DFT results

crystal & symmetry & case & functional & result & experiment \\
\hline
BaSrPdAl & No. 160 & substitutional Ni on the Al site (NiAl), 1 in 7 & DFT (r2SCAN) & lattice constant a 4.428 Å; lattice constant c 25.68 Å; mean distance from the doped site to its 3 nearest neighbours 2.593 Å; change in volume per atom -1.674 % & - \\
hexagonal PdTe & - & substitutional Zr on the Pd site (ZrPd), 1 in 16 & DFT (r2SCAN) & lattice constant a 4.204 Å; lattice constant c 5.789 Å; mean distance from the doped site to its 8 nearest neighbours 2.913 Å; change in volume per atom 1.947 % & - \\
Cd2Zn3SSe4 & No. 5 & - & hybrid DFT (HSE06) & lattice constant a 12.99 Å; lattice constant b 5.833 Å; lattice constant c 9.153 Å; density 5.184 g/cm³; mean distance to the nearest neighbour 2.454 Å; β of the conventional cell 134.7 ° & - \\
NiAl4 & No. 139 & - & DFT (r2SCAN) & lattice constant a 2.763 Å; lattice constant c 18.78 Å; density 3.860 g/cm³; mean distance to the nearest neighbour 2.595 Å; shortest distance between two atoms 2.483 Å & - \\
Cs3ReO4 & No. 44 & - & DFT (PBEsol) & lattice constant a 6.494 Å; lattice constant b 9.416 Å; lattice constant c 6.329 Å & - \\
La3Au2Ag3 & No. 157 & substitutional Pd on the Au site (PdAu), 1 in 6 & DFT (r2SCAN) & lattice constant a 7.589 Å; lattice constant c 4.069 Å; mean distance from the doped site to its 9 nearest neighbours 3.041 Å; change in volume per atom -0.646 % & - \\
Ca2WO5 & No. 5 & - & DFT (r2SCAN) & lattice constant a 10.61 Å; lattice constant b 4.232 Å; lattice constant c 6.529 Å; density 4.713 g/cm³; mean distance to the nearest neighbour 1.968 Å; β of the conventional cell 124.2 ° & - \\
AgCu8 & C2/m & - & DFT (r2SCAN) & lattice constant a 8.530 Å; lattice constant b 7.761 Å; lattice constant c 3.628 Å; density 9.385 g/cm³; mean distance to the nearest neighbour 2.501 Å; mean distance from Ag to its 12 nearest neighbours 2.625 Å & - \\
zinc-blende AlAs & F-43m & - & DFT (r2SCAN) & lattice constant a 5.676 Å & a = 5.662 Å (cubic) \\
CoTl2GeO6 & No. 146 & - & DFT (r2SCAN) & lattice constant a 5.393 Å; lattice constant c 13.55 Å & - \\
ZrS2I2 & - & substitutional Te on the S site (TeS) (site 2 of 2) in a sheet, 1 in 12 & hybrid DFT (HSE06) & lattice constant a 7.381 Å; lattice constant b 12.52 Å; height between the outermost atoms 4.011 Å; mean distance from the doped site to its nearest neighbour 2.375 Å; change in area per atom 1.026 % & - \\
Ti8C2N3 & No. 12 & - & DFT (r2SCAN) & lattice constant a 10.48 Å; lattice constant b 6.044 Å; lattice constant c 5.174 Å; density 4.841 g/cm³; mean distance to the nearest neighbour 2.083 Å; β of the conventional cell 110.0 ° & - \\
Ti2Co3Si & No. 194 & substitutional Zr on the Ti site (ZrTi), 1 in 12 & DFT (r2SCAN) & lattice constant a 4.805 Å; lattice constant c 7.316 Å; mean distance from the doped site to its 16 nearest neighbours 2.822 Å; change in volume per atom 1.161 % & - \\
AgAlTe2 & No. 31 & - & hybrid DFT (HSE06) & lattice constant a 4.428 Å; lattice constant b 8.944 Å; lattice constant c 6.295 Å; density 5.197 g/cm³; mean distance to the nearest neighbour 2.611 Å; shortest distance between two atoms 2.511 Å & - \\
Ti7VSi8 & No. 47 & substitutional Hf on the Ti site (Hf_{Ti}) (site 5 of 5), 14.3% Hf & DFT (r2SCAN) & lattice constant a 4.184 Å; lattice constant b 7.284 Å; lattice constant c 7.627 Å; mean distance from the doped site to its 12 nearest neighbours 2.793 Å; change in volume per atom 2.596 % & - \\
Cs2TeOF4 & Cmcm & - & DFT (r2SCAN) & lattice constant a 6.688 Å; lattice constant b 14.46 Å; lattice constant c 7.243 Å & a = 6.695, b = 14.64, c = 7.171 Å (diffraction, on the paper's own axes) \\